Calculated properties

DFT (PBEsol) run on cubic C [No. 227], -0.5% [110] uniaxial strain finished: volume = 5.6 Å³/atom; vs measured: unstrained C (Fd-3m): volume = 5.67 Å³/atom (323 K, diffraction)
GW (G₀W₀@r²SCAN) run on tetragonal GeSi4 [No. 119], under 0.5 GPa finished: computed smallest direct gap = 1.137 eV
HSEsol run on orthorhombic InO4RhZn [No. 74] finished: hole mass (harmonic mean over directions) = 1.953 m_e, shear modulus (Hill average) = 65.44 GPa, Young's modulus (Hill average) = 175.9 GPa, highest zone-centre vibration of the computed cell = 652.7 cm⁻¹, Poisson's ratio (Hill average) = 0.344, longitudinal speed of sound in a polycrystal = 6.191 km/s
r²SCAN+rVV10 run on cubic Al3Co4Si [No. 229] finished: net moment = 0.21 μB/atom